Computed values

Calculations on Ag3 Ba4 Li1 Pd4 Zn4 (R3m) with PET-OMat-S (machine-learned potential) yield a Debye temperature Θ$_D$ from the average sound velocity of 181.4 K.
With HSEsol, we obtain for the (11$\bar{2}$0) surface plane of Br6 Mg1 Rb1 Sb1 (P312) (slab thickness = 10.6 Å) an IP of 7.20 eV.
With r²SCAN, we obtain for Fe incorporated on the Ga sublattice (site 7 of 7) in As3 Ga7 P3 Sb1 (Imm2) (on 1 of 14 sublattice sites) (remark: doubtful: the moment doesn't fit the electron count, so bands are partly filled on this k-mesh) a M$_{tot}$ per cell of 4.874 μ_B and a maximum local spin moment of 3.573 μ_B.
With HSE06, we obtain for In substituting for Mn (next to 3 Br and 3 Cl) in Mn2Cl2BrI (Cm) (1 in 8) (remark: doubtful: the moment doesn't fit the electron count, so bands are partly filled on this k-mesh) a computed widest band gap in the vicinity of the Fermi level of 1.584 eV, a computed HOMO-LUMO gap of 0.000 eV, a M$_{tot}$ per cell of 4.5 μ_B and a maximum local spin moment of 4.566 μ_B.
With GGA-PBEsol, we obtain for the (100) surface plane of P1 S1 U1 (P4/nmm) (slab thickness = 7.4 Å) a γ$_{surf}$ of 1.42 J/m2.
Calculations on Ga incorporated on the Zn sublattice (next to 4 Se) in Hg4 Se3 Te3 Zn2 (P3m1) (on 1 of 6 sublattice sites) with MACE-MPA-0 (machine-learned potential) yield a ΔE$_{sub}$ of 0.44 eV.
Calculations on a neutral missing Si atom (site 2 of 2) in Ge2 Si2 Ta1 Ti3 (Pmm2) (32 atoms per supercell) with r²SCAN yield an electronic density of states near the Fermi level (within about 0.4 eV) of 0.599 states/eV per atom.
Calculations on the (100) surface of USbS (P4/nmm) (10.0 Å film) with GGA-PBEsol yield a γ$_{surf}$ of 0.78 J/m2.
Calculations on Cu1 Nb11 O12 (I4/mmm) with GGA-PBEsol yield an electronic density of states near the Fermi level (within about 0.4 eV) of 0.424 states/eV per atom.
Calculations on KAgF6 (R-3m) with HSE06 yield a mean atomic volume of 15.8 Å³/atom.
With SevenNet-l3i5 (machine-learned potential), we obtain for Au1 Pt3 Zn4 (P4/mmm) an E$_f$ of -0.48 eV per atom.
Calculations on Ca1 Ga4 Ir1 (Pmma) with PET-MAD-S 1.6 (machine-learned potential) yield a lowest Γ-point phonon frequency excluding acoustic modes (imaginary reported as negative) of 23.24 cm⁻¹.
Calculations on the (10$\bar{1}$0) surface plane of Al3 Fe1 Sn2 Y3 (P$\bar{6}$2m) (slab thickness = 6.2 Å) with GGA-PBEsol yield a work function φ of 3.77 eV.
Calculations on Sc3S4 (P-1) with rev-vdW-DF2 yield an electronic density of states near the Fermi level (within about 0.4 eV) of 0.319 states/eV per atom.
With r2SCAN+SOC, we obtain for Sb incorporated on the Si sublattice (site 1 of 2) in C5 Nb1 Si2 Ti2 (P3m1) (on 1 of 8 sublattice sites) an electronic density of states near the Fermi level (within about 0.4 eV) of 0.329 states/eV per atom.
With HSE06, we obtain for Hf3 N2 Zr1 (C2/m) an electronic density of states near the Fermi level (within about 0.4 eV) of 0.498 states/eV per atom.
Calculations on VSCl (C2/m) with rVV10 yield a mean atomic volume of 18.9 Å³/atom.
Calculations on Al incorporated on the Bi sublattice in skippenite (Bi$_2$Se$_2$Te) (R$\bar{3}$m) (on 1 of 14 sublattice sites) with DD-r2SCANH yield a computed widest band gap in the vicinity of the Fermi level of 1.389 eV and a computed HOMO-LUMO gap of 1.389 eV. In experiments on undoped Bi2Se2Te (alloy, R-3m), the band gap is 0.25 eV (ARPES at 10-80 K).
Calculations on a neutral Ni-on-Ga antisite in La2Ni3Ga2 (P21/m) (28-atom cell) with GGA-PBEsol yield an electronic density of states near the Fermi level (within about 0.4 eV) of 0.699 states/eV per atom.
With HSE06, we obtain for Be1 Cd3 Te4 (P$\bar{4}$3m) a lattice parameter a of 6.324 Å.
Calculations on Al3 As1 Ga1 P1 Sb2 (Cm) with HSE06 yield a hole effective mass (harmonic mean over directions) of 0.199 mₑ, a Hill shear modulus of 39.53 GPa, a VRH Young's modulus of 98.92 GPa, a GaAl$_3$As$_2$Sb$_2$–GaAl$_3$P$_2$Sb$_2$ mixing energy (Cm endmembers as reference) of -2.129 meV per atom, an isotropic Poisson ratio (VRH) of 0.251 and an empirically predicted hardness H$_V$ of 5.969 GPa.
Calculations on the (110) surface plane of Al1 Rh1 Ru1 Ti1 (F$\bar{4}$3m) (slab thickness = 8.5 Å) with optB88-vdW yield a work function φ of 4.74 eV.
Calculations on Ga1 Ge1 La1 Pd2 (P4/nmm) with r²SCAN yield a mean atomic volume of 19.5 Å³/atom.
Calculations on a slab cut parallel to the (100) plane of In3 Mg1 Y4 (≈10-Å-thick layer, film plane {110} in the underlying cubic frame) with HSE12s yield a computed band gap of 0.00 eV.